## indium(III) arsenide (InAs) in #63
GFN1-xTB (tight binding) results
remark: doubtful: it relaxed to a cell whose proportions differ from the given one's by over 8%
volume: 18.5 Å³ per atom
observed: InAs (F-43m): volume 27.79 Å³/atom (diffraction)

## PbTeO3 in P21/m
HSE06@PBE results
theoretical smallest direct gap: 3.466 eV